Calculated properties

DFT (PBE) run on Cd₅HgTe₆ [P3̄m1, trigonal] (remark: doubtful: it includes the strain energy of another functional's geometry) finished: formation energy = -0.2 eV atom⁻¹
DFT (PBEsol) run on O₆PbSr₂Ti [P4/mmm, tetragonal] finished: formation energy = -2.4 eV atom⁻¹
HSE06@PBE run on InAlN2 [P3m1] finished: calculated direct gap Eg,dir = 2.058 eV [experiment: Al0.5In0.5N (alloy, wurtzite, P63mc): optical gap 2.56 eV (film, sputtered on sapphire, degenerate n-type 10^20-10^21 cm-3, Burstein-Moss shifted)]
GW (G0W0@PBE) run on BrCl₃K₄ [Pmmm, orthorhombic], (010)-plane biaxial strain: -1.2% finished: calculated direct gap Eg,dir = 7.396 eV
r2SCAN meta-GGA run on lonsdaleite germanium, under uniaxial strain of +3% in the [112̄0] direction finished: strain energy = 8.815 meV atom⁻¹, stress along the uniaxial loading direction (positive for tension) = 3.864 GPa
PET-OMAD-S+D3(BJ) (machine-learned potential) run on GaSbSe₂Te [R3m, rhombohedral] finished: volume = 24 A^3/atom
DFT (PBEsol) run on TiTaC2 [R-3m], +1.8% shear strain between [11-20] and [0001] finished: density of states within about 0.2 eV of the Fermi energy = 0.296 states/eV per atom, avg. Fermi velocity vF = 6.770 10⁵ m/s, strain energy = 2.381 meV atom⁻¹, shear component of the stress tensor = 4.227 GPa
rev-vdW-DF2 run on Ba2NbSnO6 [P4/mmm], at 12 GPa finished: N(EF) = 0.444 states/eV per atom
DFT-LDA run on Pb2AsI [Amm2] finished: lowest ω_opt(Γ) (< 0 if imaginary) = -61.13 cm^-1
DFT (PBE) run on HfTa [P4/mmm] finished: density of states within about 0.2 eV of the Fermi energy = 1.382 states/eV per atom
DFT (PBE) run on PtNiGeSi [Pmn21], +1.6% biaxial strain in the (100) plane finished: calculated Eg = 0.0 eV
DFT (PBEsol) run on SrSi (strontium monosilicide) [Pnma, orthorhombic] finished: density of states within about 0.2 eV of the Fermi energy = 0.316 states/eV per atom
PBEsol+D3 run on Ga₂SSe [P6₃mc, hexagonal] finished: volume = 22 A^3/atom
MACE-MPA-0 (machine-learned potential) run on CoFe₂Pd [Amm2, orthorhombic] finished: bulk elastic modulus = 156 GPa
DFT (PBEsol) run on Ge₃Pd₅Pt [Amm2, orthorhombic] finished: d_max from Ge to its first coordination shell = 2.719 Å
DFT (PBEsol) run on Ga₂InP₃ [Imm2, orthorhombic], at 8 GPa finished: volume = 20 A^3/atom
PBE+SOC run on rock-salt NaBr [Fm-3m], -1.5% biaxial strain in the (111) plane finished: volume = 27 A^3/atom [experiment: unstrained NaBr (Fm-3m): volume 26.65 Å³/atom (305 K, diffraction)]
MACE-MPA-0 (machine-learned potential) run on Al₂GaSb₃ [I4̄m2, tetragonal], under uniaxial strain of -1% in the [001] direction finished: volume = 30 A^3/atom
PW91 run on Pd4Se3S5 [R3], +1.6% biaxial strain in the (0001) plane, other dimensions held finished: density of states within about 0.4 eV of the Fermi energy = 0.588 states/eV per atom
r2SCAN+rVV10 run on BiBrSn [P3m1, trigonal] (remark: without LO-TO splitting) finished: maximum zone-center phonon frequency (no LO-TO splitting) = 143 cm^-1
PBE+U run on AgFeTi2F11 [C2/m] finished: formation energy = -3.2 eV atom⁻¹
DFT (PBE) run on SrHfZn2 [P4/mmm], -2% uniaxial strain along [001] finished: volume = 22 A^3/atom
HSE06@PBE run on CdHgMg₃SSe₄ [Pm, monoclinic] finished: calculated Eg = 1.5 eV
DFT-LDA run on monoclinic Cr₃Se₄, +1.6% [010] uniaxial strain, lateral dimensions fixed finished: net magnetization = 1.4 Bohr magnetons per atom
DFT (PBE) run on Se₃TeW₂, isolated sheet (remark: doubtful) finished: electron affinity χ = 3.8 eV
optB88-vdW run on AlBiLaO₆Sc [R3, rhombohedral], [112̄0], [11̄00] shear strain component = +3.6% finished: calculated direct gap Eg,dir = 2.621 eV
DFT (PBE) run on P₄PdZn [Pc, monoclinic], -3% [001] uniaxial strain, lateral dimensions fixed finished: electron effective mass = 0.29 m_0
GW (G0W0@PBE) run on Al₂AsGa₂P₃ [Pm, monoclinic], at 1.5 GPa finished: calculated direct gap Eg,dir = 2.144 eV
DFT (PBE) run on Nb₅S₈, isolated sheet (remark: doubtful) finished: density of states within about 0.2 eV of the Fermi energy = 0.359 states/eV per atom
DFT (PBEsol) run on O₃SnZr [Pm3̄m, cubic] finished: hole eff. mass (directional harmonic avg.) = 0.378 m_0, shear modulus (VRH average) = 77.31 GPa, Young's modulus (Voigt–Reuss–Hill average) = 201.6 GPa, elastic stiffness coefficient c11 = 328.7 GPa, elastic stiffness coefficient c12 = 92.06 GPa
r2SCAN meta-GGA run on AsB₂In₂N₃ [P6̄m2, hexagonal] (remark: doubtful: it includes the strain energy of another functional's geometry) finished: formation energy = 0.6 eV atom⁻¹
rev-vdW-DF2 run on Ge4Se3Te [Pm], -3.6% biaxial strain in the (001) plane finished: calculated Eg = 0.0 eV